Simulation summary

| crystal | space group | case | theory | average volume per atom [Å3/atom] | experiment |
|---|---|---|---|---|---|
| Pb<sub>2</sub>CuZnO<sub>4</sub> | P4/mmm | - | PBE | 16.5 | - |
| BaAl<sub>2</sub>ZrO<sub>6</sub> | P4/mmm | - | SevenNet-l3i5 (machine-learned potential) | 10.8 | - |
| potarite (PdHg) | P4/mmm | +4.5% (001) biaxial strain | r²SCAN | 17.8 | unstrained PdHg (P4/mmm): volume = 16.91 Å³/atom (diffraction) |
| ZnCd<sub>2</sub>F<sub>2</sub>Br<sub>4</sub> | Immm | - | LDA | 26.2 | - |